Calculated properties

thortveitite-type Zn2V2O7 was studied in DFT-PBE (remark: doubtful: it relaxed to a cell whose proportions differ from the given one's by over 8%), where its volume equals 13 Å³ per atom. When Zn2V2O7 (C2/m) is measured, the volume is 12.71 Å³/atom (diffraction).
Within DFT-HSE06, the (001) face of hübnerite (MnWO4) (thickness t = 7.5 Å) is found to have a magnetic moment of 0.8 μ_B/atom.
Within PBE0@PBE, a neutral oxygen vacancy (site 5 of 6) in orthorhombic HfZr3O8 [Pmm2] (24-atom supercell) is found to have a computed largest energy gap near the Fermi level of 3.479 eV and a computed energy gap between occupied and unoccupied states of 2.544 eV.
Within DFT-PBEsol, As substituting for Ge (next to 1 Ge and 3 Si) in Ge3Si [P63mc] (under -1.6% of biaxial strain in the (0001) plane, 1 in 24) is found to have a ΔE_sub of 0.5 eV.
Within HSEsol, the (100) face of rutile SnO2 [P4_2/mnm] (thickness t = 11.9 Å) is found to have an E_vac − E_CBM of 6.4 eV. Experiment gives SnO2 (P42/mnm) an electron affinity of 4.9 eV.
Within PBE+D3, the (100) surface of β-Ga2O3 [C2/m] (6.0 Å film) is found to have an ionization potential of 7.0 eV.
Within DFT-PBE, the (110) face of monoclinic SnGe5 [C2/m] (7.9 Å thick hydrogen-passivated film) is found to have a surface energy γ relative to the bulk crystal and gas-phase H2 of 0.434 J/m2.
A neutral Cu-on-Se antisite in Cu3Se2 [Cm] (30-atom cell, Cu-rich) was studied in DFT-r2SCAN (remark: doubtful: it includes the strain energy of another functional's geometry), where its ΔE_f equals 1.6 eV.
rhombohedral Na2Li2Ta3NbO12 [R3] was studied in MACE-MPA-0 (machine-learned potential), where its elastic stiffness constant C44 equals 55.71 GPa, its highest Γ-point phonon frequency of the simulation cell equals 907.9 cm^-1, its alloy formation enthalpy from the R3 parent compounds NaLiTa2O6 and NaLiNb2O6 equals -0.481 meV atom⁻¹, its Hill-averaged Poisson ratio equals 0.241, its polycrystalline longitudinal elastic wave velocity v_l equals 5.443 km s⁻¹ and its v_t (polycrystal) equals 3.180 km s⁻¹.
Within PBE+D3(BJ), a sheet of hexagonal GaSe [P-6m2] (4L) is found to have an ionization potential of 5.2 eV. Experimentally, GaSe (P-6m2) has an ionisation energy of 5.4 eV (ultraviolet photoemission in ultrahigh vacuum).
Within B3LYP, orthorhombic HfZrO4 [Pban] is found to have a computed E_g of 6.2 eV.
Within DFT-PBE, the (11-20) face of rhombohedral Y2PtPdBi2 [R3m] (thickness t = 7.0 Å) (remark: doubtful: it includes the strain energy of another functional's geometry) is found to have an E_surf of 1.1 J/m2.
Within DFT (LDA), a neutral indium vacancy (site 1 of 3) in trigonal In3GaAl2Sb6 [P3m1] (36-atom supercell, referenced to the pure elements) (remark: doubtful: it includes the strain energy of another functional's geometry) is found to have a ΔE_f of 2.4 eV.
NaI [F-43m] was studied in DFT-PBE, where its bulk modulus B equals 11 GPa. When NaI (rock salt, Fm-3m) is measured, the bulk modulus is 14.86 GPa (single crystal, 295 K, isothermal, converted from adiabatic, ultrasonic pulse).
Within PBEsol+D3, tetragonal SnGeO4 [I4_1/a] is found to have a computed E_g of 0.7 eV.
The (11-20) surface of CdZnTe2 [P3m1] (13.3 Å film) was studied in r²SCAN+D3(BJ) (remark: doubtful: it includes the strain energy of another functional's geometry), where its E_surf equals 0.3 J/m2.
A neutral phosphorus-on-arsenic antisite (next to 4 Al) in trigonal GaAl2PAs2 [P3m1] (24-atom supercell, referenced to the pure elements) was studied in DFT-PBE, where its ΔE_f equals -0.3 eV.
A sheet of Zn4Pb3GeO8 was studied in MACE-MPA-0 (machine-learned potential) (remark: doubtful: the cell and its end members may not have kept one structure), where its ΔE_mix vs. isostructural 2D ZnPbO2 and 2D ZnGeO2 equals -30.18 meV atom⁻¹.
Within DFT-r2SCAN, Si3Ge2C [Pm] (remark: doubtful: it includes the strain energy of another functional's geometry) is found to have a ΔH_f of 0.3 eV per atom.
Within DFT (LDA), Co3FeNi2P4 [Pm] (remark: doubtful: it includes the strain energy of another functional's geometry) is found to have an alloy formation enthalpy from the Pmm2 parent compounds Co3Ni3P4 and Co3Fe3P4 of -35.06 meV atom⁻¹.
Within r²SCAN+rVV10, the (11-20) face of NiAs-type LaI (thickness t = 6.0 Å) is found to have a D(E) averaged from about 0.2 eV below to about 0.2 eV above E_F of 1.052 states/eV per atom.
cubic Hf4CN3 [Pm-3m] was studied in rev-vdW-DF2, where its D(E) averaged from about 0.4 eV below to about 0.4 eV above E_F equals 0.275 states/eV per atom.
The (0001) surface of CoAlO3 [R-3] (8.6 Å film) was studied in TPSS, where its E_vac − E_CBM equals 5.4 eV.
The (10-10) surface of Al5GaAs6 [P31m] (18.2 Å film) was studied in r²SCAN+D3(BJ)-ATM, where its E_vac − E_CBM equals 3.9 eV.